{"formula": "SrSb3", "sg": "C2/m, No. 12", "xc": "r2SCAN", "cell volume per atom [Å³/atom]": 33.0}
{"formula": "Ru2Ge", "sg": "Pnma, No. 62", "xc": "r2SCAN", "cell volume per atom [Å³/atom]": 13.8}
{"formula": "Na2VO3", "sg": "C2/c, No. 15", "xc": "r2SCAN", "cell volume per atom [Å³/atom]": 10.7}
{"formula": "RbPrO2", "sg": "R-3m, No. 166", "xc": "r2SCANh", "cell volume per atom [Å³/atom]": 19.2}
{"formula": "La2SeS2", "sg": "P-3m1, No. 164", "xc": "HSE06+D3", "cell volume per atom [Å³/atom]": 26.6}
{"formula": "CuCdAlTe3", "sg": "Cc, No. 9", "xc": "r2SCAN", "cell volume per atom [Å³/atom]": 29.8}
{"formula": "L-Mg2NF", "xc": "r2SCAN", "cell volume per atom [Å³/atom]": 10.9, "measured": "volume = 11.00 Å³/atom (diffraction)"}
{"formula": "BaBiSe3", "sg": "P2_12_12_1, No. 19", "xc": "r2SCAN", "cell volume per atom [Å³/atom]": 31.2, "measured": "volume = 30.14 Å³/atom (diffraction)"}
{"formula": "epsilon-NbN", "sg": "P63/mmc", "xc": "r2SCAN", "cell volume per atom [Å³/atom]": 10.9, "measured": "NbN (Fm-3m): volume = 10.57 Å³/atom (diffraction)"}
{"formula": "LiGaTeS", "sg": "I2_12_12_1, No. 24", "xc": "r2SCAN+rVV10", "cell volume per atom [Å³/atom]": 24.1}
{"formula": "MnCoGa", "sg": "I4mm", "xc": "r2SCAN", "cell volume per atom [Å³/atom]": 12.8}
{"formula": "smithsonite (ZnCO3)", "sg": "R-3c, No. 167", "xc": "optB86b-vdW", "cell volume per atom [Å³/atom]": 9.5, "measured": "volume = 9.39 Å³/atom (diffraction)"}